Q: What does PET-OMat-S (machine-learned potential) give for K3AgCrSeO8 in #156?
A: The atomic volume is 17.0 Å3/atom.

Q: What does DFT (PBEsol) give for Al2InGaSe4 in #23?
A: The atomic volume is 23.4 Å3/atom.

Task: estimate the rigid-ion Morse (force field) result for Sr2ZrTiO6 in Fm-3m.
Answer: atomic volume 13.1 Å3/atom

Q: What does PET-OMAD-S+D3(BJ) (machine-learned potential) give for SnSSe in #11 (remark: doubtful: it relaxed to a cell whose proportions differ from the given one's by over 8%)?
A: The atomic volume is 22.3 Å3/atom.

Q: What does DFT (PBE) give for LaLuO3 in #156?
A: The atomic volume is 14.7 Å3/atom.

Task: estimate the Tersoff (force field) result for SiC in #160.
Answer: atomic volume 10.5 Å3/atom
In the lab, SiC (P3m1) shows a volume of 10.35 Å³/atom (diffraction).

Task: estimate the DFT (PBEsol) result for FeNiB2 in #31.
Answer: atomic volume 7.7 Å3/atom

Task: estimate the DFT (PBEsol) result for Ca3CO in #221.
Answer: atomic volume 17.9 Å3/atom

Q: What does DFT (PBEsol) give for zinc blende GaAs in #216?
A: The atomic volume is 23.0 Å3/atom.
Experimentally, it has a volume of 22.59 Å³/atom (diffraction).

Q: What does DFT (PBEsol) give for gamma-TiCu in P4/nmm?
A: The atomic volume is 13.9 Å3/atom.
Measurements on TiCu (P4/nmm) find a volume of 14.22 Å³/atom (diffraction).

Task: estimate the SevenNet-0 (machine-learned potential) result for TiSiO4 in #82.
Answer: atomic volume 20.9 Å3/atom

Task: estimate the DFT (PBE) result for YTaO4 in P21.
Answer: atomic volume 12.1 Å3/atom
Measurements on YTaO4 (P2/c) find a volume of 12.22 Å³/atom (diffraction).